Computed values

Crystal & Space group & Functional & Remark & Result & expt. \\
\hline
SnMoS3Te & P3m1 & HSE06+D3(BJ) & - & volume 21.1 Å3/atom & - \\
InGeCrF$_6$ & P3 & r2SCAN+rVV10 & doubtful; without LO-TO splitting & highest-frequency Γ mode without LO–TO splitting 576 cm-1 & - \\
Pd2In3 & P-3m1 & N12 & - & E$_{form}$ -0.46 eV/atom & formation enthalpy -276.1 kJ/mol (powder, 320 K, tin solution calorimetry) \\
Au5In & P-6m2 & optB86b-vdW & - & mean density of states in a window of roughly ±0.2 eV centred on E$_F$ 0.298 states/eV per atom & - \\
Ta3MoGa2C2 & P3m1 & HSE06 hybrid DFT & - & volume 13.9 Å3/atom & - \\
Ir$_7$V & Fm$\bar{3}$m & rSCAN & - & E$_{form}$ -0.25 eV/atom & - \\
RbNaCdF6 & P312 & DFT (PBEsol) & doubtful: a missing or small moment may come from starting with too little spin, or none & E$_{form}$ -1.86 eV/atom & - \\
Pb$_2$Sb$_2$O$_4$BrCl & Amm2 & AM05 & - & calculated VBM–CBM gap 1.89 eV & - \\